Computed values

compound & symmetry & theory & volume [Å³/atom] & expt. \\
\hline
hcp gold & P6$_{3}$/mmc, no. 194 & EAM (force field) & 16.8 & volume = 17.77 Å³/atom (diffraction) \\